First-principles data

[r2SCAN+rVV10] orthorhombic FeO3V [Pnma, no. 62]: average volume per atom = 10.2 A^3/atom
[r2SCAN+rVV10] orthorhombic Cl6CuNiRb2 [Cmmm, no. 65]: average volume per atom = 22.7 A^3/atom
[DFT-r2SCAN] cubic HgTe [I-43d, no. 220]: average volume per atom = 34.3 A^3/atom; vs lab value: HgTe (F-43m): volume 33.85 Å³/atom (diffraction)
[r2SCAN+rVV10] trigonal Cl6CrNaTl2 [P-3m1, no. 164]: average volume per atom = 26.6 A^3/atom
[DFT-PBE] tetragonal GeS4Zn2 [I-4, no. 82]: average volume per atom = 21.3 A^3/atom
[DFT-r2SCAN] tetragonal Al5Fe2V [I4/mmm, no. 139]: average volume per atom = 13.6 A^3/atom
[HSEsol] hexagonal AuNaTe [P63/mmc, no. 194]: average volume per atom = 25.9 A^3/atom; vs lab value: volume 25.54 Å³/atom (diffraction)
[DFT-PBE] cubic AgRb [Pm-3m, no. 221]: average volume per atom = 40.5 A^3/atom
[DFT-r2SCAN] orthorhombic Mn2P3 [Pcca, no. 54]: average volume per atom = 13.1 A^3/atom
[DFT-PBEsol] tetragonal KNi2Se2 [I4/mmm, no. 139]: average volume per atom = 19.2 A^3/atom; vs lab value: volume 20.49 Å³/atom (300 K, diffraction)
[r2SCAN+U] triclinic Cs13Fe4O17 [P1, no. 1]: average volume per atom = 23.6 A^3/atom
[DFT-r2SCAN] B2 LaMg [Pm-3m]: average volume per atom = 31.5 A^3/atom; vs lab value: volume 31.29 Å³/atom (diffraction)
[DFT-r2SCAN] rhombohedral FePd [R-3m, no. 166]: average volume per atom = 13.8 A^3/atom
[r2SCAN+U] rhombohedral AsMnNaO4 [R-3, no. 148]: average volume per atom = 14.4 A^3/atom; vs lab value: AsMnNaO4 (Pnma): volume 12.76 Å³/atom (diffraction)
[DFT-r2SCAN] ThPt2 [I4/mmm], no spin: average volume per atom = 21.1 A^3/atom
[DFT-r2SCAN] tetragonal CrPReRu [I-4, no. 82]: average volume per atom = 13.1 A^3/atom